Q: What does r2SCAN meta-GGA give for rutile VO2 (P42/mnm) (at 2.5 GPa)?
A: The frequency of the lowest Γ-point optical mode (negative values denote imaginary frequencies) is -284.5 cm⁻¹.

Task: estimate the DFT (PBEsol) result for CsCl-type LiPd (Pm-3m) ((111) in-plane biaxial strain of +3%).
Answer: frequency of the lowest Γ-point optical mode (negative values denote imaginary frequencies) 351.5 cm⁻¹

Task: estimate the MACE-MPA-0 (machine-learned potential) result for corundum-type indium sulphide (-3% (11-20) biaxial strain, out-of-plane dimension fixed).
Answer: frequency of the lowest Γ-point optical mode (negative values denote imaginary frequencies) 62.34 cm⁻¹

Task: estimate the Stillinger-Weber (force field) result for Cd4S3Te (Cm) (-1.5% uniaxial strain along [100], other dimensions held).
Answer: frequency of the lowest Γ-point optical mode (negative values denote imaginary frequencies) 75.16 cm⁻¹

Task: estimate the PET-OMat-S (machine-learned potential) result for CN (Pnnm) ((010) in-plane biaxial strain of -3%).
Answer: frequency of the lowest Γ-point optical mode (negative values denote imaginary frequencies) 302.6 cm⁻¹

Task: estimate the r²SCAN+rVV10 result for SnGe3SeTe3 (Pm) (-1.5% (001) biaxial strain, out-of-plane dimension fixed).
Answer: frequency of the lowest Γ-point optical mode (negative values denote imaginary frequencies) 25.16 cm⁻¹

Task: estimate the rVV10 result for AuO2F6 (P-1) (pressurized to 3 GPa).
Answer: frequency of the lowest Γ-point optical mode (negative values denote imaginary frequencies) 122.1 cm⁻¹

Q: What does r2SCAN meta-GGA give for Zn4SeTe3 (Amm2)?
A: The frequency of the lowest Γ-point optical mode (negative values denote imaginary frequencies) is 44.76 cm⁻¹, the direction-averaged lattice contribution to the thermal conductivity at room temperature is 11.34 W/m·K and the average κL at room temperature (isotopically pure) is 11.78 W/m·K.

Q: What does HSE06 hybrid DFT give for Sc2SeTe (R-3m)?
A: The frequency of the lowest Γ-point optical mode (negative values denote imaginary frequencies) is 117.9 cm⁻¹.

Q: What does rVV10 give for Ti3S2Se3Te (P3m1) (sheared by +5.4% between the [11-20] and [1-100] axes)?
A: The frequency of the lowest Γ-point optical mode (negative values denote imaginary frequencies) is 22.02 cm⁻¹.

Task: estimate the r2SCAN meta-GGA result for Zn2SnS4 (I-4) (in the Zn2SnSe4 lattice).
Answer: frequency of the lowest Γ-point optical mode (negative values denote imaginary frequencies) 91.99 cm⁻¹, average high-frequency dielectric constant 5.410 and long-wavelength index of refraction (isotropic average) 2.326

Task: estimate the SevenNet-0 (machine-learned potential) result for Mn2Ge (P63/mmc) (+1% biaxial strain in the (0001) plane).
Answer: frequency of the lowest Γ-point optical mode (negative values denote imaginary frequencies) -97.55 cm⁻¹

Task: estimate the HSE12s result for MoCo (P4/mmm).
Answer: frequency of the lowest Γ-point optical mode (negative values denote imaginary frequencies) 170.9 cm⁻¹

Q: What does r2SCAN meta-GGA give for Ti4Zn (I4/mmm) (+2.4% (100) biaxial strain, out-of-plane dimension fixed)?
A: The frequency of the lowest Γ-point optical mode (negative values denote imaginary frequencies) is 115.7 cm⁻¹.

Q: What does HSE06 hybrid DFT give for LaNi3Cu2 (P6/mmm) (-1.2% biaxial strain in the (0001) plane)?
A: The frequency of the lowest Γ-point optical mode (negative values denote imaginary frequencies) is 35.15 cm⁻¹.

Task: estimate the optB88-vdW result for Ru2Si (Fm-3m) (pressurized to 12 GPa).
Answer: frequency of the lowest Γ-point optical mode (negative values denote imaginary frequencies) 209.3 cm⁻¹

Q: What does r2SCAN meta-GGA give for Cr3Ge (Pm-3n) (-1% biaxial strain in the (001) plane)?
A: The frequency of the lowest Γ-point optical mode (negative values denote imaginary frequencies) is 159.1 cm⁻¹.

Q: What does DFT (PBEsol) give for TaPd5 (Cmmm) ((010) in-plane biaxial strain of +0.8%)?
A: The frequency of the lowest Γ-point optical mode (negative values denote imaginary frequencies) is 104.9 cm⁻¹.

Task: estimate the r2SCAN meta-GGA result for Cu3AsTe2Se2 (C2) (uniaxial strain ∥ [001]: +3%, transverse dimensions constant).
Answer: frequency of the lowest Γ-point optical mode (negative values denote imaginary frequencies) 60.06 cm⁻¹

Task: estimate the r²SCAN+D4 result for Fr2AgBiBr2Cl4 (I4/mmm).
Answer: frequency of the lowest Γ-point optical mode (negative values denote imaginary frequencies) 17.25 cm⁻¹, average high-frequency dielectric constant 4.123, long-wavelength index of refraction (isotropic average) 2.030 and birefringence (ne − no) 0.136

Task: estimate the DFT (PBEsol) result for LaHf2CoIr (Cmcm).
Answer: frequency of the lowest Γ-point optical mode (negative values denote imaginary frequencies) 41.95 cm⁻¹

Task: estimate the DFT (PBEsol) result for chalcopyrite zinc tin diphosphide (ε_[110] = -1.5%, uniaxial).
Answer: frequency of the lowest Γ-point optical mode (negative values denote imaginary frequencies) 78.89 cm⁻¹, direction-averaged lattice contribution to the thermal conductivity at room temperature 38.78 W/m·K, lattice thermal conductivity perpendicular to the c axis at room temperature 37.69 W/m·K, c-axis κ_lat at room temperature 40.97 W/m·K and average κL at room temperature (isotopically pure) 44.92 W/m·K
In experiments on unstrained ZnSnP2 (I-42d), the thermal conductivity is 4.2 W/(m K) (polycrystal, 300 K, flash thermal diffusivity).

Q: What does DFT (PBEsol) give for V2MoCr (Fm-3m)?
A: The frequency of the lowest Γ-point optical mode (negative values denote imaginary frequencies) is 244.2 cm⁻¹.

Task: estimate the rVV10 result for WMoSe4 (Cm) (pressurized to 6 GPa).
Answer: frequency of the lowest Γ-point optical mode (negative values denote imaginary frequencies) 99.26 cm⁻¹